DFT results

Compound & Symmetry & Case & Functional & Calculated E$_g$ [eV] & experimental value \\
\hline
SnGe2Si & Cm & - & vdW-DF-C09 & 0.00 & - \\
HfPbGeSiO$_8$ & #2 & - & PBE0@PBE & 3.57 & - \\
ellisite (Tl$_3$AsS$_3$) & - & - & HSE06 hybrid DFT & 1.86 & - \\
TiTaCoAl3 & Amm2 & (010) surface, 5.5 Å film & r2SCAN meta-GGA & 0.00 & - \\
rutile SnO2 & P42/mnm & - & HSE06 hybrid DFT & 2.84 & band gap 3.6 eV (n-type) \\
MoSi2-type Zr$_2$Pd & - & - & WC & 0.00 & - \\
AuCuSb$_2$ & #164 & - & r2SCAN meta-GGA & 0.00 & - \\
ordered Mg$_{0.5}$Zn$_{0.5}$O & #115 & - & r²SCAN+D3(BJ)-ATM & 2.41 & Mg0.5Zn0.5O (alloy, P63mc): band gap 4.5 eV (film) \\
ordered Sb$_2$Se$_{0.5}$S$_{2.5}$ & - & free-standing 2D crystal & r2SCAN meta-GGA & 1.47 & - \\
ordered Mg$_{0.5}$Cd$_{0.5}$Te & #160 & - & SCAN & 1.64 & - \\
rhombohedral Sb & R-3m & - & r²SCAN+D3(BJ) & 0.00 & Sb (amorphous): band gap 0.1 eV \\
GaAl$_5$As$_5$P & #6 & - & PBE0 & 2.68 & - \\